tetragonal CrAg3Te4 (space group P-42m) by DFT (PBEsol) -> density of states N(E) averaged over approximately EF ± 0.4 eV 0.518 states/eV per atom, spin polarization near the Fermi level 42.84 %, maximum local spin moment 1.866 Bohr magnetons, energy relative to the ordered P-43m structure -15.34 meV per atom
tetragonal Mo3Co4Ni5 (space group P4/mmm), -2.25% strain applied along the [110] axis by WC -> density of states N(E) averaged over approximately EF ± 0.4 eV 1.273 states/eV per atom
trigonal ordered TiW0.5Mo0.5Co4 (space group P3m1), under 6 GPa by AM05 -> density of states N(E) averaged over approximately EF ± 0.4 eV 1.421 states/eV per atom, spin polarization near the Fermi level -9.87 %, maximum local spin moment 0.686 Bohr magnetons
monoclinic Fe3Ir8 (space group C2/m), [001], [010] shear strain component = +3.38% by DFT-LDA -> density of states N(E) averaged over approximately EF ± 0.4 eV 1.184 states/eV per atom, spin polarization near the Fermi level 0.01 %, maximum local spin moment 1.677 Bohr magnetons
TiCoIrAl (space group P4222) by N12 -> density of states N(E) averaged over approximately EF ± 0.4 eV 0.595 states/eV per atom, spin polarization near the Fermi level 22.92 %, maximum local spin moment 0.911 Bohr magnetons
orthorhombic LaCo2P (space group Cmmm), spin-polarized, FM by r2SCAN meta-GGA -> density of states N(E) averaged over approximately EF ± 0.4 eV 0.673 states/eV per atom, spin polarization near the Fermi level -1.52 %, maximum local spin moment 0.707 Bohr magnetons
tetragonal MnPd8 (space group I4/mmm), treated as non-magnetic by HSE12s -> density of states N(E) averaged over approximately EF ± 0.4 eV 0.710 states/eV per atom
monoclinic Zr2WTiTe8 (space group C2/m), (100) in-plane biaxial strain of -3% by MGGAC -> density of states N(E) averaged over approximately EF ± 0.4 eV 0.492 states/eV per atom
tetragonal Pd9AlSn2 (space group P4/mmm) by DFT (PBEsol) -> density of states N(E) averaged over approximately EF ± 0.4 eV 0.590 states/eV per atom
monoclinic HfTi2MoC2N2 (space group C2), Imm2-ordered by DFT (PBEsol) -> density of states N(E) averaged over approximately EF ± 0.4 eV 0.367 states/eV per atom
tetragonal Sc6Ru4FeCo (space group P4/mmm), +2% strain applied along the [100] axis by DFT (PBEsol) -> density of states N(E) averaged over approximately EF ± 0.4 eV 0.886 states/eV per atom, spin polarization near the Fermi level -20.74 %, maximum local spin moment 1.808 Bohr magnetons, uniaxial stress (tension positive) 3.469 GPa
monoclinic Au3GaSbBi (space group P21/m) by r2SCAN meta-GGA -> density of states N(E) averaged over approximately EF ± 0.4 eV 0.350 states/eV per atom
monoclinic Ba3Al2GeSi (space group C2/c) by AM05 -> density of states N(E) averaged over approximately EF ± 0.4 eV 0.519 states/eV per atom
tetragonal Co4AlB (space group I422), parallel spins by SOGGA -> density of states N(E) averaged over approximately EF ± 0.4 eV 1.149 states/eV per atom, spin polarization near the Fermi level -51.50 %, maximum local spin moment 0.972 Bohr magnetons
tetragonal CrPt6Au (space group P4/mmm), treated as non-magnetic by mBEEF -> density of states N(E) averaged over approximately EF ± 0.4 eV 1.183 states/eV per atom
rhombohedral CuIn4MnSe8 (space group R3m) by SOGGA11 -> density of states N(E) averaged over approximately EF ± 0.4 eV 0.196 states/eV per atom, spin polarization near the Fermi level 72.20 %, maximum local spin moment 3.902 Bohr magnetons
B7N5P2 (space group R3m), +1.5% biaxial strain in the (11-20) plane by WC -> density of states N(E) averaged over approximately EF ± 0.4 eV 0.056 states/eV per atom
TiNiSi-type MnCoGe, [100], [001] shear strain component = +1.12% by DFT (PBEsol) -> density of states N(E) averaged over approximately EF ± 0.4 eV 0.618 states/eV per atom, spin polarization near the Fermi level -31.72 %, maximum local spin moment 2.974 Bohr magnetons, strain-induced change in total energy 0.331 meV per atom, shearing stress 0.754 GPa [measured: unstrained MnCoGe (Pnma): ordered moment 3.54 μB (for Mn, 1.2 K, neutron powder diffraction)]
monoclinic Cs2NiRhS4 (space group P2/c) by r2SCAN meta-GGA -> density of states N(E) averaged over approximately EF ± 0.4 eV 0.283 states/eV per atom, spin polarization near the Fermi level 91.56 %, maximum local spin moment 0.953 Bohr magnetons
orthorhombic VGa2 (space group Fddd) by DFT-LDA -> density of states N(E) averaged over approximately EF ± 0.4 eV 0.776 states/eV per atom
tetragonal CrPt12Zn3 (space group P4/mmm), (001) in-plane biaxial strain of -1.5%, no out-of-plane cell relaxation by r2SCAN meta-GGA -> density of states N(E) averaged over approximately EF ± 0.4 eV 0.762 states/eV per atom, spin polarization near the Fermi level 13.49 %, maximum local spin moment 2.913 Bohr magnetons, strain-induced change in total energy 11.16 meV per atom, mean in-plane stress (negative in compression) -8.521 GPa
orthorhombic Cu2CrSiSe4 (space group Pmn21), (100) in-plane biaxial strain of +1.2% by DFT (PBEsol) -> density of states N(E) averaged over approximately EF ± 0.4 eV 0.394 states/eV per atom, spin polarization near the Fermi level 97.90 %, maximum local spin moment 3.334 Bohr magnetons, strain-induced change in total energy 1.629 meV per atom, mean in-plane stress (negative in compression) 1.110 GPa
monoclinic ordered LaZnSi0.25Ge0.75 (space group C2) by DFT-LDA -> density of states N(E) averaged over approximately EF ± 0.4 eV 0.555 states/eV per atom
monoclinic ordered LaZnAl0.75In0.25 (space group Pm), -2.25% strain applied along the [100] axis by r2SCAN meta-GGA -> density of states N(E) averaged over approximately EF ± 0.4 eV 0.524 states/eV per atom, strain-induced change in total energy 3.245 meV per atom, uniaxial stress (tension positive) -1.975 GPa
VSn2PtTe8 (space group P3m1) by vdW-DF2 -> density of states N(E) averaged over approximately EF ± 0.4 eV 0.645 states/eV per atom, spin polarization near the Fermi level 31.46 %, maximum local spin moment 1.731 Bohr magnetons
Ca3TaTi2O9 (space group P-3m1) by DFT-LDA -> density of states N(E) averaged over approximately EF ± 0.4 eV 0.189 states/eV per atom
Cu3IrIn8 (space group Pm-3m), at 3 GPa by DFT (PBEsol) (remark: doubtful) -> density of states N(E) averaged over approximately EF ± 0.4 eV 0.403 states/eV per atom
orthorhombic TiNbRh2Cu (space group Ama2) by r2SCAN meta-GGA -> density of states N(E) averaged over approximately EF ± 0.4 eV 0.708 states/eV per atom
orthorhombic PtMoO4 (space group Pnc2) by DFT-LDA (remark: doubtful: the average over energy may be far from the value at the Fermi level itself, and can even change the other way) -> density of states N(E) averaged over approximately EF ± 0.4 eV 0.371 states/eV per atom
MoTa2SnSe8 (space group P2/m) by rev-vdW-DF2 -> density of states N(E) averaged over approximately EF ± 0.4 eV 0.314 states/eV per atom
rhombohedral Ag5PdAl9 (space group R3) by MS-B86bl -> density of states N(E) averaged over approximately EF ± 0.4 eV 0.263 states/eV per atom
trigonal Ga4B2P5Sb (space group P3m1) by r2SCAN meta-GGA -> density of states N(E) averaged over approximately EF ± 0.4 eV 0.108 states/eV per atom